First-principles data

Task: estimate the MACE-MPA-0 (machine-learned potential) result for B20 NiSi (space group P213) (+1.2% uniaxial strain along [111]).
Answer: volume 11.2 Å³ per atom
Measurements on unstrained NiSi (Pnma) find a volume of 12.15 Å³/atom (diffraction).

Task: estimate the GGA-PBE result for pyrite-type PtSb2 (space group Pa-3).
Answer: volume 23.9 Å³ per atom
When it is measured, the volume is 22.28 Å³/atom (diffraction).

Task: estimate the Tersoff (force field) result for SiGe7 (space group Cm) (-2% biaxial strain in the (010) plane).
Answer: volume 21.6 Å³ per atom

Task: estimate the PET-OMat-S (machine-learned potential) result for ThSi (space group P63/mmc) (+3% uniaxial strain along [0001]).
Answer: volume 34.2 Å³ per atom
Experimentally, unstrained ThSi (Pnma) has a volume of 24.08 Å³/atom (diffraction).

Task: estimate the GGA-PBEsol result for GeSiCSn (space group Pmm2) (at 4.5 GPa).
Answer: volume 17.1 Å³ per atom

Q: What does PBE+D3(BJ) give for HgBi2TiO6 (space group P4mm)?
A: The volume is 15.3 Å³ per atom.

Q: What does PET-OMat-S (machine-learned potential) give for Sn2GeTe3 (space group P-3m1)?
A: The volume is 30.8 Å³ per atom.

Q: What does MACE-MPA-0 (machine-learned potential) give for Ta3Nb3V2N8 (space group P3m1) (-0.8% biaxial strain in the (0001) plane)?
A: The volume is 10.3 Å³ per atom.